First-principles data

According to r2SCAN+D3(BJ), orthorhombic silicon(IV) selenide [Ibam] (+1.5% biaxial strain parallel to (001)) (remark: without LO-TO splitting) has an ω_max(Γ) of 508 cm⁻¹. When unstrained SiSe2 (bulk chain structure of edge-sharing tetrahedra, Ibam) is measured, the highest zone-centre phonon is 515 cm⁻¹ (Raman). According to r2SCAN, LaNi2Sb2 [I4/mmm] (remark: without LO-TO splitting) has an ω_max(Γ) of 220 cm⁻¹. According to HSE06+D3, CO2 [Pnma] (at 2 GPa) (remark: without LO-TO splitting) has an ω_max(Γ) of 2492 cm⁻¹. When CO2 (alpha-CO2 (cubic), Pa-3) is measured, the highest zone-centre phonon is 2344 cm⁻¹ (film, 65 K, infrared transmission spectroscopy). According to EAM (force field), Fe3Ni4 [R3] (remark: without LO-TO splitting) has an ω_max(Γ) of 282 cm⁻¹. At the PET-OMAD-S (machine-learned potential) level, Au8Ag [I4/mmm] (remark: without LO-TO splitting) shows an ω_max(Γ) of 140 cm⁻¹. At the r2SCAN level, HfTa2N [P4/nmm] (remark: without LO-TO splitting) shows an ω_max(Γ) of 554 cm⁻¹. At the GFN1-xTB (tight binding) level, ordered Ga0.2Al0.8P [I-4m2] (remark: without LO-TO splitting) shows an ω_max(Γ) of 420 cm⁻¹. According to PET-OMat-S (machine-learned potential), Np2Te5 [P4_2/nmc] (remark: without LO-TO splitting) has an ω_max(Γ) of 175 cm⁻¹.